According to PBE, WGeSi in Amm2, no. 38 has a lattice parameter a of 9.308 Å, a lattice constant b of 4.651 Å and a unit cell dimension c of 8.073 Å.

When Tl3SbS3 (R3m) is measured, a = 9.519, c = 7.364 Å (diffraction). According to PBE, Tl3SbS3 in R3m has a lattice parameter a of 9.808 Å, a unit cell dimension c of 7.651 Å, a crystal density of 6.496 g/cc, an average nearest-neighbor distance ⟨dNN⟩ of 2.720 Å and an average distance between Sb and its 3 nearest neighbours of 2.469 Å.

At the LDA level, the point defect Cl_{Se} (3-fold site) in a sheet of Bi3Se4 (1 in 16) shows a lattice parameter a of 4.276 Å, a thickness d from the bottommost to the topmost atom of 9.724 Å, an average distance from the dopant site to its 3 nearest neighbors of 2.884 Å and a change in the in-plane area per atom of 1.948 %.

According to r2SCAN, Ga3Al3As5Sb in P3m1, no. 156 has a lattice parameter a of 4.068 Å and a unit cell dimension c of 19.92 Å.

Experimentally, C (P63/mmc) has a = 2.49, c = 4.144 Å (diffraction). According to r2SCAN, lonsdaleite (C) in P63/mmc has a lattice parameter a of 2.503 Å and a unit cell dimension c of 4.169 Å.

According to PBEsol, HfZr2N3 in P-3m1 has a lattice parameter a of 3.203 Å and a unit cell dimension c of 7.867 Å.

Experimentally, AgAsS2 (R-3) has a = 13.967, c = 9.135 Å (trechmannite, synthetic, hexagonal axes). At the PBEsol level, trechmannite (AgAsS2) shows a lattice parameter a of 13.74 Å and a unit cell dimension c of 9.019 Å.

According to PBE, the point defect N_{C} in GeSiCSn in P3m1, no. 156 (25% N) has a lattice parameter a of 3.777 Å, a unit cell dimension c of 6.198 Å, a d_avg (doped site to nearest atom) of 1.834 Å and a volume change per atom of 0.885 %.

According to PBEsol, PtAg3 in Pm-3m, no. 221 has a lattice parameter a of 4.009 Å, a crystal density of 13.37 g/cc, an average nearest-neighbor distance ⟨dNN⟩ of 2.834 Å and a shortest interatomic distance of 2.834 Å.

According to r2SCAN, Sb substituting for Se (next to 2 Ga and 4 In) in InGaSe2 in P4/mmm (1 in 16) has a lattice parameter a of 4.056 Å, a unit cell dimension c of 5.649 Å, an average distance from the dopant site to its 6 nearest neighbors of 2.885 Å and a volume change per atom of 0.834 %.

According to LDA, Fe3CoB2 in Fmm2, no. 42 has a lattice parameter a of 4.088 Å, a lattice constant b of 6.920 Å, a unit cell dimension c of 7.001 Å, a crystal density of 8.320 g/cc, an average nearest-neighbor distance ⟨dNN⟩ of 2.084 Å and a shortest interatomic distance of 2.044 Å.

At the r2SCAN level, Sn2GeSiO8 in C2, no. 5 shows a lattice parameter a of 6.711 Å, a lattice constant b of 10.74 Å and a unit cell dimension c of 4.746 Å.

According to PBEsol, In substituting for Zn (site 1 of 2) in 4H-ZnS in P63mc (1 in 16) has a lattice parameter a of 3.816 Å, a unit cell dimension c of 12.56 Å, an average distance from the dopant site to its 4 nearest neighbors of 2.566 Å and a volume change per atom of 2.900 %.

At the PBE level, GaAl3 in C2/m shows a lattice parameter a of 9.607 Å, a lattice constant b of 2.926 Å, a unit cell dimension c of 4.922 Å, a crystal density of 3.677 g/cc, an average nearest-neighbor distance ⟨dNN⟩ of 2.858 Å and an angle between the a and c axes of the conventional cell of 100.5 °.

According to PBEsol, SnGe7Si4 in P3m1, no. 156 has a lattice parameter a of 4.006 Å and a unit cell dimension c of 19.68 Å.

According to r2SCAN+D3(BJ), WMoS2Se2 in Pm, no. 6 has a lattice parameter a of 5.608 Å, a lattice constant b of 3.237 Å, a unit cell dimension c of 6.600 Å, a crystal density of 7.253 g/cc, an average nearest-neighbor distance ⟨dNN⟩ of 2.444 Å and an angle between the a and c axes of the conventional cell of 106.5 °.

At the PBE level, Sr2CoMnO5 in P4/mmm, no. 123 shows a lattice parameter a of 5.470 Å, a unit cell dimension c of 3.776 Å, a crystal density of 5.425 g/cc, an average nearest-neighbor distance ⟨dNN⟩ of 2.062 Å and an average distance between Sr and its 10 nearest neighbours of 2.710 Å.

According to PBE, the point defect Sb_{Ti} in pyrophanite (MnTiO3) in R-3, no. 148 (1 in 8) has a lattice parameter a of 5.195 Å, a unit cell dimension c of 14.35 Å, an average distance from the dopant site to its 6 nearest neighbors of 2.148 Å and a volume change per atom of 2.208 %.

At the r2SCAN level, the point defect F_{O} (next to 1 Ti and 1 W) in TiWO5 in Pmn2_1, no. 31 (5% F) shows a lattice parameter a of 3.809 Å, a lattice constant b of 3.776 Å, a unit cell dimension c of 12.71 Å, an average distance from the dopant site to its 2 nearest neighbors of 2.034 Å and a volume change per atom of -0.783 %.

According to PBEsol, the point defect Mg_{Al} in Al3V2As3 in R32, no. 155 (16.7% Mg) has a lattice parameter a of 6.872 Å, a unit cell dimension c of 9.022 Å, an average distance from the dopant site to its 14 nearest neighbors of 2.930 Å and a volume change per atom of 1.645 %.

Measurements on MoO3 (P21/m) find a = 3.954, b = 3.687, c = 7.095 Å (on the paper's own axes). At the rev-vdW-DF2 level, MoO3-II shows a lattice parameter a of 3.902 Å, a lattice constant b of 3.703 Å and a unit cell dimension c of 7.260 Å.

At the PBEsol level, a thin film exposing the (100) face of Pt2GeSi (about 7 Å thick ({110} on the underlying tetragonal axes)) shows a lattice parameter a of 4.904 Å, a lattice constant b of 5.015 Å, an average nearest-neighbor distance ⟨dNN⟩ of 2.458 Å and a thickness d from the bottommost to the topmost atom of 5.173 Å.

According to PBEsol, Be3Ni in I4/mmm, no. 139 has a lattice parameter a of 3.137 Å, a unit cell dimension c of 6.811 Å, a crystal density of 4.248 g/cc, an average nearest-neighbor distance ⟨dNN⟩ of 2.218 Å and a shortest interatomic distance of 2.218 Å.

At the PBEsol level, the point defect Si_{P} in SrZn2P2 in P-3m1, no. 164 (1 in 12) shows a lattice parameter a of 4.043 Å, a unit cell dimension c of 7.042 Å, an average distance from the dopant site to its 4 nearest neighbors of 2.444 Å and a volume change per atom of 0.534 %.

According to PBE+D3(BJ), the point defect Ge_{Ga} (site 1 of 2) in epsilon-GaSe (25% Ge) has a lattice parameter a of 3.824 Å, a unit cell dimension c of 15.94 Å, an average distance from the dopant site to its 4 nearest neighbors of 2.538 Å and a volume change per atom of 3.255 %.

At the r2SCAN level, the point defect Ag_{Sr} in cubic SrF2 (1 in 8) shows a lattice parameter a of 5.758 Å, an average distance from the dopant site to its 8 nearest neighbors of 2.425 Å and a volume change per atom of -2.048 %.

At the PBE level, the point defect S_{Br} in Ti2PBr in P-6m2, no. 187 (25% S) shows a lattice parameter a of 3.350 Å, a unit cell dimension c of 6.791 Å, an average distance from the dopant site to its 6 nearest neighbors of 2.607 Å and a volume change per atom of -3.059 %.

Experiment gives ZrNi4Zn (F-43m) a = 6.792 Å (powder, X-ray diffraction). According to PBEsol, ZrNi4Zn in F-43m has a lattice parameter a of 6.683 Å.

At the rev-vdW-DF2 level, ScGe2SbSe5 in P3m1, no. 156 shows a lattice parameter a of 3.961 Å, a unit cell dimension c of 15.98 Å, a crystal density of 5.405 g/cc, an average nearest-neighbor distance ⟨dNN⟩ of 2.745 Å and a mean spacing of neighbouring layers of 15.98 Å.

According to PBE, the point defect Ta_{Hf} in tetragonal HfO2 (1 in 8) has a lattice parameter a of 3.591 Å, a unit cell dimension c of 5.200 Å, an average distance from the dopant site to its 4 nearest neighbors of 2.015 Å and a volume change per atom of -0.431 %.

At the r2SCAN level, the point defect Zr_{La} in LaAu in Cmcm, no. 63 (1 in 12) shows a lattice parameter a of 3.943 Å, a lattice constant b of 11.47 Å, a unit cell dimension c of 4.773 Å, an average distance from the dopant site to its 7 nearest neighbors of 2.999 Å and a volume change per atom of -2.403 %.

At the PBEsol level, the point defect Sn_{Ga} in InGaN2 in P-4m2, no. 115 (1 in 8) shows a lattice parameter a of 3.362 Å, a unit cell dimension c of 4.827 Å, an average distance from the dopant site to its 4 nearest neighbors of 2.095 Å and a volume change per atom of 2.537 %.